DFT results

- W2Mo2Se7Te (space group Cm): GFN1-xTB (tight binding) (remark: doubtful: it relaxed to a cell whose proportions differ from the given one's by over 8%) volume 19.3 Å³ per atom
- niobium phosphide (NbP) (space group Fm-3m): DFT (PBE) bulk modulus 172 GPa [measured: NbP (I41md): bulk modulus = 207 GPa (synchrotron XRD in a diamond anvil cell)]
- zirconium(IV) sulfide (ZrS<sub>2</sub>) (space group P-3m1), lattice parameters set to TiS<sub>2</sub> values: PBE+D3(BJ) lowest optical phonon at the zone centre (negative if imaginary) 170.6 cm⁻¹
- GeSi<sub>2</sub> (space group Imm2): GW (G0W0 from PBE) calculated smallest direct gap 1.552 eV
- BaCo<sub>2</sub>CN (space group Fmmm), (001) plane strained biaxially by -3%: DFT (PBE) volume 16.7 Å³ per atom
- Li2PbTeO6 (space group R3): DFT (PBE) mean electron mass 0.48 electron masses
- M'-yttrium tantalate, (001) plane strained biaxially by -2.25%: DFT (PBE) calculated smallest direct gap 4.301 eV [measured: unstrained YTaO4 (C2/c): band gap = 5.0 eV (transmittance)]
- Sr<sub>2</sub>CaGa<sub>3</sub>Ge<sub>3</sub>H<sub>3</sub> (space group R3): PET-OMat-S+D3(BJ) (machine-learned potential) (remark: without LO-TO splitting) top optical phonon 1171 cm⁻¹
- PtSi (space group P63mc): r2SCAN meta-GGA density of states within about 0.2 eV of the Fermi level 0.309 states/eV per atom, mean Fermi velocity 9.772 10⁵ m/s, energy relative to the Pnma structure 274.4 meV/atom
- RuCoPtNi (space group Pmmm): MACE-MPA-0 (machine-learned potential) bulk modulus 246 GPa
- K<sub>2</sub>SnGeI<sub>6</sub> (space group Pm): r2SCAN meta-GGA mean distance from the I site to its first shell of neighbours 2.852 Å
- WMoO<sub>6</sub> (space group P4mm), (001) plane strained biaxially by +1%: DFT (PBEsol) volume 14.1 Å³ per atom
- CdSnO2 (space group P4mm): vdW-DF2 energy of formation -1.22 eV per atom
- InBN<sub>2</sub> (space group R3m), external pressure of 2.5 GPa: AM05 hole mass (harmonic mean over directions) 0.356 m_e
- zinc pyroarsenate (Zn<sub>2</sub>As<sub>2</sub>O<sub>7</sub>) (space group C2/m): DFT (PBE) mean electron mass 0.27 electron masses
- Sn<sub>3</sub>GeSe<sub>4</sub> (space group P4/mmm): PET-OMAD-S (machine-learned potential) volume 25.2 Å³ per atom
- KCoO2 (space group I-4): PET-OMat-S (machine-learned potential) lowest optical phonon at the zone centre (negative if imaginary) -50.77 cm⁻¹
- Ru<sub>2</sub>Cu<sub>3</sub>Al<sub>3</sub> (space group P-6m2): DFT (PBEsol) volume 14.2 Å³ per atom
- Ag3Sb (space group Pmm2), +4.5% shear strain between [001] and [010]: DFT (PBEsol) density of states within about 0.2 eV of the Fermi level 0.290 states/eV per atom, mean Fermi velocity 9.403 10⁵ m/s
- Pb<sub>2</sub>ZrSnO<sub>6</sub> (space group P4/mmm): DFT (PBE) energy of formation -1.92 eV per atom
- LaCo5 (space group Cccm): CHGNet 0.3.0 (machine-learned potential) volume 14.5 Å³ per atom [measured: LaCo5 (P6/mmm): volume = 14.96 Å³/atom (diffraction)]
- zinc blende gallium(III) nitride (space group F-43m): HSE06 hybrid DFT calculated smallest direct gap 2.857 eV [measured: band gap = 3.3 eV (cubic)]
- InGaO3 (space group R32), +3% biaxial strain in the (10-10) plane, other dimensions held: DFT (PBEsol) mean distance to the nearest neighbour 2.060 Å, shortest distance from O to its first shell of neighbours 1.999 Å, longest distance from O to its first shell of neighbours 2.143 Å
- BiSbSeTe<sub>2</sub>, 2D sheet: PET-MAD-S 1.6 (machine-learned potential) mean in-plane Young's modulus of the sheet 50.31 N/m
- In<sub>2</sub>PAs (space group P-4m2): revPBE+D3(BJ) (remark: without LO-TO splitting) top optical phonon 307 cm⁻¹
- MgZnSnO<sub>4</sub> (space group Imma): DFT (PBEsol) volume 11.7 Å³ per atom
- PdNi<sub>3</sub>Ge<sub>2</sub>Si<sub>2</sub> (space group Pm), external pressure of 2.5 GPa: LAK density of states within about 0.2 eV of the Fermi level 0.254 states/eV per atom
- Sc2InYN4 (space group Cmmm): DFT (PBE) density 5.688 g/cm³, mean distance to the nearest neighbour 2.324 Å, lattice constant a 6.536 Å, lattice constant b 9.429 Å, lattice constant c 3.313 Å, mean distance from the Y site to its 6 nearest neighbours 2.336 Å
- ZnSnPAs (space group I2<sub>1</sub>2<sub>1</sub>2<sub>1</sub>), under biaxial strain of +2% in the (001) plane, other dimensions fixed: DFT (PBE) mean distance to the nearest neighbour 2.505 Å, shortest distance from As to its first shell of neighbours 2.530 Å, longest distance from As to its first shell of neighbours 2.665 Å
- GaAlSb2 (space group R3m), +3.38% shear strain between [1-100] and [11-20]: r2SCAN meta-GGA energy relative to the unstrained cell 3.755 meV/atom, shear stress 1.221 GPa
- RbCdSb (space group P4/nmm): PET-OMAD-S (machine-learned potential) energy of formation -0.39 eV per atom
- GeSi<sub>5</sub> (space group I-4m2), (110) plane strained biaxially by -1.5%: DFT (PBEsol) (remark: without LO-TO splitting) top optical phonon 507 cm⁻¹